Computed values

Calculations on Pb3 S3 Se1 Zn1 (R3m, no. 160) with hybrid DFT (HSE06) yield a theoretical band gap of 0.57 eV.

As measured, Cr1 Li1 O4 Rb1 (P63) has a volume of 16.89 Å³/atom (diffraction). Calculations on Cr1 Li1 O4 Rb1 (P6_3, no. 173) with TPSS yield a volume of 17.1 Å³/atom.

Calculations on Cd2 Hg4 S3 Se3 (Cm, no. 8) (-0.8% isotropic strain within the (100) plane) with Stillinger-Weber (force field) yield an energy relative to the unstrained cell of 0.909 meV/atom and a mean in-plane stress, positive in tension of -0.677 GPa.

With B1WC, we obtain for Al1 Ir1 Sr1 Ti1 (F-43m, no. 216) a volume of 17.6 Å³/atom.

With DFT (LDA), we obtain for CrSnO2 (P63/mmc) (spins 90° spiral) a net magnetic moment of 0.00 μB/atom.

Calculations on Al8 Ir1 Ni2 Pt1 W4 (Fmm2, no. 42) with DFT (r2SCAN) yield a reflectance at 589 nm of 55.49 %, a refractive index at 589 nm of 3.049, a refractive index at 193 nm of 1.969 and an extinction coefficient at 193 nm of 2.142.

Calculations on Mg2SiSe4 (P-3m1) with hybrid DFT (HSE06) yield a formation energy of -1.02 eV/atom.

With DFT (r2SCAN), we obtain for Fe5 Pd1 Pt2 (Imm2, no. 44) (same cell size and shape as Mn2Fe5Pd) a density of states within about 0.2 eV of the Fermi level of 0.738 states/eV per atom, a spin polarisation near the Fermi level of -65.18 % and a largest spin moment on one atom of 2.722 μB.

Calculations on Cs1 Li1 Se1 (Cmcm, no. 63) with DFT (PBEsol) yield a bulk modulus of 12 GPa.

With DFT (r2SCAN), we obtain for Fr4 Mg1 P2 (R-3m, no. 166) a bulk modulus of 12 GPa.

With rVV10, we obtain for C8H8Sb2Se2 (C2/c, no. 15) (at 3 GPa) a density of states within about 0.4 eV of the Fermi level of 0.172 states/eV per atom.

With mBEEF, we obtain for C5 Fe1 O5 (C2/c, no. 15) (at 1 GPa) a mean electron effective mass of 3.47 m_e.

With TM, we obtain for SrSc2ZrO6 (P4/mmm) a formation energy of -2.99 eV/atom.

With DFT (r2SCAN), we obtain for IrPdNi4Ge4Si2 (I4mm) (+2.4% biaxial strain in the (100) plane) a lattice constant c of 11.72 Å, a density of 8.619 g/cm³, a mean distance to the nearest neighbour of 2.389 Å, a shortest distance from Si to its first shell of neighbours of 2.312 Å, a longest distance from Si to its first shell of neighbours of 2.762 Å and a strain normal to the (100) plane of -2.248 %.

Calculations on WTiO4 (I41md) (+2.4% biaxial strain in the (001) plane, other dimensions held) with DFT (r2SCAN) (remark: doubtful: the average over energy may be far from the value at the Fermi level itself, and can even change the other way) yield a density of states within about 0.4 eV of the Fermi level of 0.516 states/eV per atom.

Calculations on In3AlO (Pm-3m) with DFT (PBEsol) yield a density of states within about 0.2 eV of the Fermi level of 0.590 states/eV per atom, an elastic constant C11 of 57.32 GPa, an elastic constant C12 of 56.97 GPa and an elastic constant C44 of -7.28 GPa.